Computed values

GeSi5N8 (Pm), O atom occupying a N lattice site (O_N) (site 7 of 8), 1 in every 16 substituted / r2SCAN / ΔE_sub 1.43 eV
bcc Fe (Im-3m), neutral N at an interstitial site (N_i), periodic cell with 32 atoms / PBE / density of states within about 0.4 eV of the Fermi energy 0.880 states/eV per atom / degree of spin polarisation around EF 20.19 % / net μ_spin per cell 70.71 μB / largest atomic spin magnetic moment 2.340 μB
FeB-type HfSi, neutral vacant Si site (Va_Si), periodic cell with 32 atoms / PBEsol / density of states within about 0.4 eV of the Fermi energy 0.405 states/eV per atom
NaI, (110)-cut slab, thickness ~11 Å, Ag replacing the outermost Na atoms / PBEsol / theoretical minimum direct band gap 1.736 eV
ScTh3 (Pm-3m) / PBEsol (remark: doubtful) / density of states within about 0.4 eV of the Fermi energy 1.530 states/eV per atom / ΔE_mix vs. Fm-3m Th and Fm-3m Sc 56.05 meV/atom
GeSi3 (P3m1), neutral vacant Si site (Va_Si) (next to 3 Ge and 1 Si), periodic cell with 36 atoms / r2SCAN / average outward movement of the atoms coordinating the defect site -0.126 angstrom / maximum host-atom displacement Δr_max 0.171 angstrom
NbTaNa2S6 (R3) / LDA (remark: doubtful: it includes the strain energy of another functional's geometry) / heat of formation -1.10 eV atom⁻¹
Al2Ni2ZrHf (P-62m), neutral vacant Zr site (Va_Zr), 36-atom supercell, elemental reference states / PBE (remark: doubtful: it includes the strain energy of another functional's geometry) / formation energy 3.29 eV
ZnGaInO4 (R3m), Hg atom occupying a Ga lattice site (Hg_Ga), 1 in every 4 substituted / MACE-MPA-0 (machine-learned potential) / ΔE_sub 5.07 eV
Mg2AsI (P3m1), ε_biaxial = -0.75%, strain plane (0001) in the ordered-cell basis / PBEsol+D3 / theoretical largest gap near EF 0.931 eV / theoretical occupied-unoccupied gap 0.931 eV
MnSe (P63/mmc) / PBEsol (remark: not the ground state) / V/N 17.6 Å³/atom [measured: MnSe (P63mc): volume 24.70 Å³/atom (diffraction)]
BiSb3Se2Te4, neutral vacant Se site (Va_Se) (next to 2 Bi and 4 Sb) in a sheet, periodic cell with 20 atoms / r2SCAN / electron affinity (EA) 4.09 eV
BeTe(110) surface (F-43m), film thickness 13.9 Å / PBEsol / γ_surf 0.53 J m⁻²
MoWO6 (Pmc2_1), atomically thin sheet, layer count 2 / LAK / hole conductivity effective mass (directional harmonic mean) 1.181 m₀
Fe3Mn (P-6m2) / PET-OMat-S (machine-learned potential) / V/N 10.2 Å³/atom
Ta3AlC2 (P63/mmc), N substituting for C, 25% N / PBEsol / a-axis lattice constant 3.071 angstrom / c 19.12 angstrom / ⟨dNN⟩ (dopant site, 6-fold coordination) 2.205 angstrom / change in average atomic volume -0.433 %
CdZn2MgO4 (Pm) / HSE06@PBE / theoretical electronic band gap 2.41 eV
cotunnite-type BaH2, Y atom occupying a Ba lattice site (Y_Ba), 1 in every 8 substituted / MACE-MPA-0 (machine-learned potential) / ΔE_sub 0.39 eV
BaSrGa4Te8 (C2), neutral Te vacancy (site 2 of 4), 28-atom cell, from the pure elements / vdW-DF-cx / formation energy 1.95 eV
In2AgLi2 (R3m) / PET-MAD-S 1.6 (machine-learned potential) (remark: doubtful: the cell and its end members may not have kept one structure) / mixing energy relative to Li3In2 and Ag3In2 in the R-3m structure -34.52 meV/atom
Ti2CaSrO6 (Fm-3m) / rigid-ion Morse (force field) (remark: doubtful: the cell and its end members may not have kept one structure) / mixing energy relative to SrTiO3 and CaTiO3 in the Pm-3m structure 5.288 meV/atom
VTaC2 (R-3m), Mo atom occupying a Ta lattice site (Mo_Ta), 1 in every 7 substituted / r2SCAN / density of states within about 0.4 eV of the Fermi energy 0.383 states/eV per atom
Si2GeSn (Cm) / PBEsol / heat of formation 0.09 eV atom⁻¹
rock-salt BaS (Fm-3m), (110) surface, 13.7 Å film / BLYP+D3(BJ) / electron affinity (EA) 1.05 eV [measured: BaS (cubic, Fm-3m): electron affinity 0.84 eV (800 K)]